Calculated properties

r2SCAN+D3(BJ)-ATM predicts that the As(i)[0] defect in ZrPdAs (P31m) (27-atom simulation cell) has a N(E) within ~0.4 eV of E_F of 0.440 states/eV per atom.
PBEsol predicts that a (11-20) film of Ho2CF2 (about 7 Å thick, with Y for the outermost Ho) has a valence band maximum below the vacuum level of 2.78 eV.
TASK predicts that a slab cut parallel to the (001) plane of CdHgTe2 (~12 Å thick, indexed on the ordered crystal's axes, outermost Te replaced by S) has an electron affinity (EA) of 3.80 eV.
LDA predicts that the Cd(Mg) defect in MgLa3Bi5 (P6_3/mcm) (site fraction 1/4) has a N(E) within ~0.4 eV of E_F of 0.573 states/eV per atom.
PBEsol gives the Pb(Al) defect in D0c Pt3Al (site fraction 1/8) a N(E) within ~0.4 eV of E_F of 0.544 states/eV per atom.
HSE06 gives Ta2AlC (R3m) a calculated VBM–CBM gap of 0.00 eV. Measurements on Ta2AlC (211 MAX phase, P63/mmc) find a band gap of 0 eV (a metal, no gap).
PBEsol predicts that a neutral Nb vacancy (site 3 of 3) in Hf5Nb3CN7 (Pm) (32-atom cell, from the pure elements) has an E_f of 1.04 eV.
vdW-DF2 predicts that a neutral Hg vacancy in BeHgGeSe4 (I-4) (35-atom cell) (remark: doubtful: the moment doesn't fit the electron count, so bands are partly filled on this k-mesh) has a total spin magnetic moment of the cell of 1.851 Bohr magnetons and a max. atomic spin moment m_s of 0.187 Bohr magnetons.
r2SCAN predicts that the V(Sb)[0] defect in Sr3Ca2Sb3 (P6_3/mcm) (32-atom simulation cell) has a N(E) within ~0.4 eV of E_F of 0.367 states/eV per atom.
r2SCAN+D3(BJ) gives the Ti(Hf) defect (site 2 of 2) in Hf4ZnGeC2 (P-6m2) (site fraction 1/16) a N(E) within ~0.4 eV of E_F of 0.391 states/eV per atom.
r2SCAN gives In (P4132) a calculated VBM–CBM gap of 0.00 eV. Measurements on In (I4/mmm) find a band gap of 0 eV (a metal, no gap).
HSE06 predicts that the (001) surface of InAl8 (I4/mmm) (4.0 Å thin film) (remark: doubtful) has a N(E) within ~0.2 eV of E_F of 0.442 states/eV per atom.
PBEsol predicts that a neutral Ag vacancy in ScAgSe2 (P-421m) (32-atom cell, from the pure elements) has an E_f of 0.59 eV.
r2SCAN predicts that Cd4ZnHg3Se4Te4 (Cm) (remark: doubtful: it includes the strain energy of another functional's geometry) has a formation enthalpy of -0.45 eV atom⁻¹.
LDA gives the V(Ni)[0] defect in Hf2RhNiCu2Al2 (P-4m2) (32-atom simulation cell) a N(E) within ~0.4 eV of E_F of 0.539 states/eV per atom.
HSE06 gives Bi substituting for Si in Cu2SiS3 (Cmc21) (1 in 6) a calculated widest gap in the density of states around E_F of 2.078 eV and a calculated gap between the highest occupied and lowest unoccupied levels of 0.000 eV. When undoped Cu2SiS3 (Cc) is measured, the band gap is 2.56 eV (powder).
HSE06 predicts that the V(Zr)[0] defect in LiZrPtGa (F-43m) (32 atoms per supercell, pure elements as reference) (remark: doubtful: it includes the strain energy of another functional's geometry) has an E_f of 2.57 eV.
r2SCAN predicts that the (10-10) surface of Zr6RuIn (R-3) (9.3 Å thin film) has a specific surface energy of 1.82 J/m^2.
r2SCAN gives the Pb(Na) defect (site 2 of 2) in Na2BiInSe4 (P2/m) (dopant: Pb, 12.5%) an a of 7.189 Å, a lattice parameter b of 4.110 Å, a unit cell dimension c of 7.422 Å, a ⟨d⟩ from the doped site to its 6 NNs of 3.011 Å and a ΔV/V (per-atom volumes) of 1.570 %.
PET-OMat-S (machine-learned potential) predicts that CsRbGd2Se4 (P2/m) has a volume of 33.0 Å³ per atom.
r2SCAN predicts that the Cu(Ru) defect in SrRu2GeAs (I4mm) (site fraction 1/10) has a ΔE_sub of 0.64 eV.
PBEsol predicts that the Se(Te) defect (site 3 of 6) in BiSb3Te6 (C2) (site fraction 1/18) has an a of 7.538 Å, a lattice parameter b of 22.38 Å, a unit cell dimension c of 4.393 Å, a ⟨d⟩ from the doped site to its 6 NNs of 3.059 Å and a ΔV/V (per-atom volumes) of -0.979 %.
r2SCAN predicts that Zr4AuAg (P4/mmm) has an a of 3.274 Å, a unit cell dimension c of 11.87 Å, a mass density of 8.739 g/cm³, a mean nearest-neighbour (NN) spacing of 3.006 Å and a Zr–neighbour distance averaged over the 12 closest atoms of 3.136 Å.
PET-MAD-S 1.6 (machine-learned potential) predicts that a neutral Ga vacancy in SrCuGaSi2 (I-4m2) (25-atom cell, from the pure elements) has an E_f of 0.43 eV.